Computed values

We ran optB88-vdW on CsNO3 [P31] and found that its volume is 17.3 Å³ per atom. Experiment gives it a volume of 17.70 Å³/atom (diffraction).
We ran HSE06 on zircon-type erbium phosphate and found that its volume is 11.7 Å³ per atom. Experimentally, it has a volume of 11.73 Å³/atom (diffraction).
We ran revPBE on AuEuSb [P63/mmc, #194] and found that its formation energy is -0.87 eV per atom.
We ran vdW-DF3-opt2 on HgBaS2 [Pmc21, #26] and found that its lattice constant a is 4.213 Å, its lattice constant b is 14.348 Å and its lattice constant c is 7.318 Å. When it is measured, a = 4.217, b = 14.409, c = 7.335 Å (296 K, diffraction, on the paper's own axes).
When calcium carbide [I4/mmm, #139] is calculated with BLYP, the formation energy is -0.20 eV per atom. Experiment gives it a formation enthalpy of -62.7 kJ/mol (298 K).
When half-Heusler SnPtHf is calculated with PBE+D3, the volume is 21.1 Å³ per atom. When it is measured, the volume is 20.94 Å³/atom (diffraction).
When beta-magnesium molybdate is calculated with PBEsol, the lattice constant a is 10.294 Å, the lattice constant b is 9.289 Å, the lattice constant c is 7.045 Å and the cell angle β is 107.03 degrees.
We ran r2SCAN0 on rock salt rubidium iodide and found that its bulk modulus is 11 GPa. Experimentally, it has a bulk modulus of 10.49 GPa (NaCl structure, ultrasonic).
We ran revPBE+D3 on strontium nitrate [Pa-3, #205] and found that its formation energy is -1.09 eV per atom. As measured, it has a formation enthalpy of -978.2 kJ/mol, or -1.126 eV/atom (298 K).
We ran r2SCAN-L on cubic barium fluoride [Fm-3m, #225] and found that its volume is 19.7 Å³ per atom. In the lab, it shows a volume of 19.86 Å³/atom (diffraction).
When LaB4 [P4/mbm] is calculated with PBE+D3, the lattice constant a is 7.251 Å and the lattice constant c is 4.152 Å. Experimentally, it has a = 7.32, c = 4.181 Å (tetragonal).
We ran PBE0 on thallium selenate [Pnma, #62] (remark: it relaxed far from the starting structure) and found that its volume is 20.2 Å³ per atom. Measurements on Tl2SeO4 (Pnma) find a volume of 18.84 Å³/atom (291 K, diffraction).
When wurtzite cadmium selenide is calculated with revPBE, the elastic constant C33 is 68.3 GPa, the elastic constant C44 is 12.7 GPa and the elastic constant C66 is 13.8 GPa. When it is measured, the C33 is 81.7 GPa, the C44 is 13.17 GPa (hexagonal) and the C66 is 14.5 GPa (wurtzite).
When rock-salt PbTe [Fm-3m] is calculated with PBE, the volume is 35.4 Å³ per atom. In experiments on PbTe (Fm-3m), the volume is 29.18 Å³/atom (diffraction).
We ran optB88-vdW on zinc-blende BeS [F-43m] and found that its lattice constant a is 4.871 Å. In experiments on it, a = 4.862 Å (zinc blende).
We ran RPBE on titanium silicon carbide MAX phase and found that its formation energy is -0.79 eV per atom.
When NiYSi3 [Cmmm, #65] is calculated with rev-vdW-DF2, the volume is 16.3 Å³ per atom. In experiments on NiYSi3 (Amm2), the volume is 16.59 Å³/atom (diffraction).
When NASICON-type RbTi2P3O12 is calculated with PBE+D3, the volume is 13.3 Å³ per atom. In experiments on it, the volume is 12.97 Å³/atom (295 K, diffraction).
When D022 vanadium trialuminide is calculated with r2SCANh, the volume is 14.3 Å³ per atom.
When half-Heusler BiPdGd is calculated with r2SCANh (remark: in its own antiferromagnetic order), the magnetic moment is 0.00 μB per atom.
When diiron arsenide [P4/nmm, #129] is calculated with PBE+U, the spin moment of Fe is 3.08 μB. Experiment gives it an ordered moment of 1.28 μB (Cu2Sb type, for Fe, site M(I)).
We ran rev-vdW-DF2 on α-PtTi and found that its formation energy is -0.94 eV per atom.
We ran OFR2 on antimony arsenide [R3m, #160] and found that its lattice constant a is 4.047 Å and its lattice constant c is 10.716 Å. As measured, it has a = 4.066, c = 10.889 Å (single crystal, 295 K, single-crystal X-ray diffraction).
We ran r2SCAN0 on δ-Er2S3 [P21/m] and found that its volume is 23.0 Å³ per atom. As measured, Er2S3 (P21/m) has a volume of 22.95 Å³/atom (diffraction).
We ran r2SCANh on Hg3AsS4Cl [P63mc, #186] and found that its lattice constant a is 7.492 Å and its lattice constant c is 9.284 Å. In the lab, it shows a = 7.451, c = 9.003 Å (hexagonal).
We ran RPA on chalcopyrite cadmium germanium arsenide (on the r2SCAN+rVV10 structure) and found that its bulk modulus is 66 GPa. Experimentally, it has a bulk modulus of 69.9 GPa (from the measured elastic constants of Hailing et al. 1982).
When orthorhombic germanium monosulfide [Pnma, #62] is calculated with r2SCAN0, the formation energy is -0.23 eV per atom. Experiment gives GeS (Pnma) a formation enthalpy of -69 kJ/mol (298 K).
When Sr2Si5N8 [Pmn21, #31] is calculated with optB86b-vdW, the formation energy is -1.33 eV per atom.
When rock-salt SrSe [Fm-3m] (on the r2SCAN+rVV10 structure) is calculated with r2SCAN+rVV10 with independent particles and G0W0's gap, at long wavelengths, the refractive index is 2.06 and the birefringence is 0.000. In the lab, it shows a refractive index of 2.22 (at 589 nm).
When lutetium manganite [P63cm, #185] is calculated with PBE, the isotropic shear modulus is 73.5 GPa, the isotropic Young's modulus is 191 GPa, the isotropic Poisson's ratio is 0.299, the elastic constant C11 is 217 GPa, the elastic constant C12 is 107 GPa and the elastic constant C13 is 121 GPa.
We ran r2SCAN+U on iron pyroborate [P-1, #2] (remark: in its own antiferromagnetic order) and found that its magnetic moment is 0.00 μB per atom.
We ran LAK on AlB2-type hafnium diboride and found that its bulk modulus is 261 GPa. Measurements on it find a bulk modulus of 282 GPa (powder, radial X-ray diffraction under pressure).